First-principles data

Crystal, Symmetry, Case, Method, Remark, Formation enthalpy [eV/atom], observed
Sr2MgIn3Ag2, "I4mm, #107", -, r2SCAN, doubtful: it includes the strain energy of another functional's geometry, -0.24, -
MoB-type WB, -, -, r2SCAN+SOC, doubtful: it includes the strain energy of another functional's geometry, -0.35, "formation enthalpy = -0.343 eV/atom (tetragonal, 298 K)"
TiAl3-type TaPd3, -, -, PBE, -, -0.48, formation enthalpy = -144.4 kJ/mol (direct synthesis calorimetry at 1473 K)
PdTeS, "Pca21, #29", -, LDA, doubtful: it includes the strain energy of another functional's geometry, -0.30, -
Ga5P4As, "I-4, #82", -, rSCAN, doubtful: it includes the strain energy of another functional's geometry, -0.50, -
Sn3GeO8, "I-42m, #121", -, PBE, -, -1.50, -
GaAlSb2, Cm, -, LDA, doubtful: it includes the strain energy of another functional's geometry, -0.13, -
Sc6AlInN8, "P2, #3", -, r2SCAN, -, -1.77, -
YCd4SbS3O, "Pmmm, #47", -, MACE-MPA-0 (machine-learned potential), -, -0.77, -
Pd2Sb2TeSe, "P21, #4", -, PBEsol, -, -0.41, -
In3GaSe3S, "Pm, #6", "atomically thin sheet, 1 monolayer", PBE+D3(BJ), -, -0.45, -
RbO3Br, "R3m, #160", -, PBEsol, -, -0.75, "formation enthalpy = -364 kJ/mol (hexagonal, 298 K)"
TiGeSi, "C2/c, #15", -, RPBE, doubtful: it includes the strain energy of another functional's geometry, -0.39, -
orthorhombic GeS, -, "atomically thin sheet, 1 monolayer", SevenNet-0 (machine-learned potential), doubtful: it includes the strain energy of another functional's geometry, -0.24, -
HfSSe, P-3m1, -, PBE, doubtful: it includes the strain energy of another functional's geometry, -1.52, -
Ti4CS, "I-4m2, #119", -, PBEsol, doubtful: it includes the strain energy of another functional's geometry, -0.71, -
Ag2Al5, "R-3m, #166", -, PET-MAD-S 1.6 (machine-learned potential), -, -0.01, -
ScCu2InO4, "P-3m1, #164", -, MACE-MPA-0 (machine-learned potential), -, -1.89, -
InNbSi2, "R3m, #160", -, PBE, doubtful: it includes the strain energy of another functional's geometry, 0.12, -
Ga2Al3Sb5, Imm2, -, PBEsol, -, -0.11, -
IrCoNiAl3, "P4mm, #99", -, PBE, doubtful: it includes the strain energy of another functional's geometry, -0.69, -
NaLi3Ta2Nb2O12, "Cm, #8", -, PBE, -, -2.52, -
In3GaSe4, P21/m, -, PET-OMat-S+D3(BJ) (machine-learned potential), -, -0.49, -
FeB-type TiSi, -, -, PBEsol, doubtful: it includes the strain energy of another functional's geometry, -0.85, formation enthalpy = -39.2 kcal/mol (orthorhombic)